When a neutral missing Ge atom (VGe) in monoclinic ordered Ge0.25Si0.75O2 (P2/m, no. 10) (48-atom cell) is calculated with GGA-PBEsol (remark: doubtful: the moment doesn't fit the electron count, so bands are partly filled on this k-mesh), the calculated widest gap in the density of states around EF is 3.879 eV and the calculated highest occupied to lowest unoccupied eigenvalue gap is 0.000 eV. When a sphalerite ZnSe(110) slab (11.8 Å film) is calculated with GGA-PBE, the ionization potential (IP) is 5.55 eV. In the lab, the (110) surface of ZnSe (F-43m) shows an ionisation energy of 6.82 eV ((110) face).